Simulation summary

Calculations on Li₄NaF₅ (#166) with hybrid DFT (HSE06) yield a computed lowest direct bandgap of 9.99 eV, a mass density of 2.72 g/cm^3 and a ΔE vs. competing phases of 29 meV per atom.
Calculations on Rb₂SF₆ (#160) with hybrid DFT (HSE06) yield a computed lowest direct bandgap of 5.32 eV.
With r2SCAN+U+rVV10, we obtain for K3Fe2Cl9 (C2) a computed lowest direct bandgap of 2.15 eV.
Calculations on BeNaP (#194) with hybrid DFT (HSE06) yield a computed lowest direct bandgap of 2.47 eV and a mass density of 2.04 g/cm^3.
Calculations on YLaNa₂S₄ (#166) with hybrid DFT (HSE06) yield a computed lowest direct bandgap of 3.63 eV.
Calculations on WLi₂O₄-IV with hybrid DFT (HSE06) yield a computed lowest direct bandgap of 5.38 eV, a bandgap calculated with spin–orbit coupling (SOC) of 5.25 eV, a mass density of 5.99 g/cm^3 and a ΔE vs. competing phases of 33 meV per atom. Measurements on WLi2O4 (R-3) find an optical gap of 3.5 eV (indirect-transition Tauc fit, Kubelka-Munk Tauc plot).
With r2SCAN+rVV10, we obtain for Bi₃NaCs₂ (#194) a computed lowest direct bandgap of 0.38 eV.
Calculations on LiScAs2O7 (C2) with hybrid DFT (HSE06) yield a computed lowest direct bandgap of 6.00 eV.
Calculations on Lu₂Cs₃Cl₉ (#164) with hybrid DFT (HSE06) yield a computed lowest direct bandgap of 6.26 eV.
With hybrid DFT (HSE06), we obtain for Ba2CaBi2 (Cmc21) a computed lowest direct bandgap of 1.45 eV.
Calculations on Ba2Sr2As2Te (P63/mmc) with r2SCAN+rVV10 yield a computed lowest direct bandgap of 1.83 eV.
Calculations on BaMnF4 (Cmc21) with r2SCAN+rVV10 yield a computed lowest direct bandgap of 3.36 eV.
Calculations on CuMgAs (#129) with hybrid DFT (HSE06) yield a computed lowest direct bandgap of 0.46 eV.
With PBE0, we obtain for LuLaO₃ (#161) a computed lowest direct bandgap of 6.62 eV and a mass density of 7.96 g/cm^3. Experimentally, LuLaO3 (Pnma) has an optical gap of 5.6 eV (at an unstated temperature, on a single crystal).
Calculations on TaLi₃S₄ (#31) with hybrid DFT (HSE06) yield a computed lowest direct bandgap of 3.98 eV, a mass density of 3.14 g/cm^3 and a ΔE vs. competing phases of 14 meV per atom.
With DFT (PBE), we obtain for Ca₃AsBr₃ (#221) a computed lowest direct bandgap of 1.67 eV.